Computed values

We ran r²SCAN+D3(BJ) on ZnAl₄GeN₆ in Cm and found that its calculated largest spacing between adjacent energy levels near the Fermi level is 3.500 eV and its calculated gap between the highest occupied and lowest unoccupied levels is 3.500 eV.

When a Pd substitutional on Si in silicon disulfide in P2₁/c (1 of 12 replaced) is calculated with HSE06+D3(BJ) (remark: doubtful), the calculated largest spacing between adjacent energy levels near the Fermi level is 1.619 eV.

We ran RS-DDH on WMoS₂Se₂ in Pmm2 and found that its calculated largest spacing between adjacent energy levels near the Fermi level is 1.095 eV and its calculated gap between the highest occupied and lowest unoccupied levels is 1.095 eV. When WMoS2Se2 (alloy, P63/mmc) is measured, the optical gap is 1.74 eV (nanostructure, UV-Vis absorbance).

When a neutral vacancy on the F sublattice (4-fold site) in cesium trifluoromethoxide in P2₁/c (periodic cell with 24 atoms) is calculated with DD-r²SCANH, the calculated largest spacing between adjacent energy levels near the Fermi level is 7.162 eV, the calculated gap between the highest occupied and lowest unoccupied levels is 7.162 eV, the net spin magnetization integrated over the cell is 1 μ_B and the maximum site-projected spin moment is 0.356 μ_B.

When a Fe substitutional on Mo (next to 1 S, 2 Se and 3 Te) in Mo₃S₂SeTe₃ in Cm (1 of 15 replaced) is calculated with HSE06, the calculated largest spacing between adjacent energy levels near the Fermi level is 0.531 eV, the calculated gap between the highest occupied and lowest unoccupied levels is 0.531 eV, the net spin magnetization integrated over the cell is 2 μ_B and the maximum site-projected spin moment is 3.172 μ_B.

When Sc2TaNbO8 in C2 is calculated with HSE06, the calculated largest spacing between adjacent energy levels near the Fermi level is 5.025 eV and the calculated gap between the highest occupied and lowest unoccupied levels is 5.025 eV.

When a neutral vacancy on the S sublattice (next to 1 Sn and 2 Ti) in HfTiSnS₆ in Cm (periodic cell with 27 atoms) is calculated with HSE06+D3(BJ), the calculated largest spacing between adjacent energy levels near the Fermi level is 0.543 eV and the calculated gap between the highest occupied and lowest unoccupied levels is 0.000 eV.

When a Ti substitutional on Sn in MgTl₂SnS₄ in I4̄2m (1 of 4 replaced) is calculated with evGW@r²SCAN, the calculated largest spacing between adjacent energy levels near the Fermi level is 2.174 eV and the calculated gap between the highest occupied and lowest unoccupied levels is 2.174 eV.

When a neutral K interstitial in KNa₂SbCl₆ in R3 (periodic cell with 30 atoms) is calculated with HSE06, the calculated largest spacing between adjacent energy levels near the Fermi level is 2.445 eV, the calculated gap between the highest occupied and lowest unoccupied levels is 1.719 eV, the net spin magnetization integrated over the cell is 1 μ_B and the maximum site-projected spin moment is 0.418 μ_B.

We ran DD-r²SCANH on Lu substituting for Nb in InNbO4 in P2/c (12.5% Lu) (remark: doubtful) and found that its calculated largest spacing between adjacent energy levels near the Fermi level is 2.770 eV.

We ran r²SCAN+rVV10 on strontium orthovanadate in R3̄m and found that its calculated largest spacing between adjacent energy levels near the Fermi level is 4.108 eV and its calculated gap between the highest occupied and lowest unoccupied levels is 4.108 eV. Experimentally, Sr3V2O8 (R-3m) has a band gap of 3.75 eV (powder, UV-vis diffuse reflectance).

When a Cl substitutional on S (site 3 of 3) in RbTlS₅ in Cm (1 of 20 replaced) is calculated with PBEsol (remark: doubtful), the calculated largest spacing between adjacent energy levels near the Fermi level is 0.731 eV.

When a neutral Al vacancy (site 1 of 4) in In3GaAl4As8 in Pm (32-atom cell) is calculated with GAM (remark: doubtful: the moment doesn't fit the electron count, so bands are partly filled on this k-mesh), the calculated largest spacing between adjacent energy levels near the Fermi level is 0.634 eV and the calculated gap between the highest occupied and lowest unoccupied levels is 0.000 eV.

When HgTl₂SnI₄ in C2/m is calculated with PBEsol, the calculated largest spacing between adjacent energy levels near the Fermi level is 1.156 eV and the calculated gap between the highest occupied and lowest unoccupied levels is 1.156 eV.

When CaHBr₂ in P1̄ is calculated with HSE06, the calculated largest spacing between adjacent energy levels near the Fermi level is 6.415 eV and the calculated gap between the highest occupied and lowest unoccupied levels is 6.415 eV.

When a Cl substitutional on S in RhSbS in P2₁3 (12.5% Cl-doped) is calculated with PBEsol, the calculated largest spacing between adjacent energy levels near the Fermi level is 0.632 eV and the calculated gap between the highest occupied and lowest unoccupied levels is 0.000 eV.

We ran DD-r²SCANH on a S substitutional on Se in tetradymite-type Bi₂Se₂Te (1 of 14 replaced) and found that its calculated largest spacing between adjacent energy levels near the Fermi level is 1.293 eV and its calculated gap between the highest occupied and lowest unoccupied levels is 1.293 eV. When undoped Bi2Se2Te (alloy, R-3m) is measured, the band gap is 0.25 eV (ARPES at 10-80 K).

We ran TASK on an O substitutional on F (site 2 of 3) in CsY₂F₇ in Cmmm (1 of 21 replaced) and found that its calculated largest spacing between adjacent energy levels near the Fermi level is 6.086 eV and its calculated gap between the highest occupied and lowest unoccupied levels is 2.383 eV.

When InAl₅As₆ in R3 is calculated with HSE06, the calculated largest spacing between adjacent energy levels near the Fermi level is 2.268 eV and the calculated gap between the highest occupied and lowest unoccupied levels is 2.268 eV.

We ran HSE06 on Bi substituting for Cu in stannite Cu2ZnGeS4 in I-42m (1 in 10) and found that its calculated largest spacing between adjacent energy levels near the Fermi level is 1.206 eV and its calculated gap between the highest occupied and lowest unoccupied levels is 0.000 eV. When undoped Cu2ZnGeS4 (stannite, I-42m) is measured, the band gap is 2.25 eV (300 K, direct).

We ran rVV10 on a neutral vacancy on the Ti sublattice in TiN₃Cl₃ in P1̄ (periodic cell with 28 atoms) and found that its calculated largest spacing between adjacent energy levels near the Fermi level is 1.470 eV and its calculated gap between the highest occupied and lowest unoccupied levels is 0.106 eV.

When a neutral vacancy on the In sublattice (site 1 of 3) in In₃Ga₂Al₂As₇ in P1 (periodic cell with 28 atoms) is calculated with r²SCAN, the calculated largest spacing between adjacent energy levels near the Fermi level is 0.820 eV and the calculated gap between the highest occupied and lowest unoccupied levels is 0.000 eV.

When TiAgF₆ in P1̄ is calculated with PBE0 (remark: doubtful), the calculated largest spacing between adjacent energy levels near the Fermi level is 3.329 eV.

When a Mo substitutional on Cd in cadmium silicon phosphide chalcopyrite (1 of 10 replaced) is calculated with HSE06, the calculated largest spacing between adjacent energy levels near the Fermi level is 1.338 eV and the calculated gap between the highest occupied and lowest unoccupied levels is 1.338 eV. Measurements on undoped CdSiP2 (I-42d) find a band gap of 2.2 eV.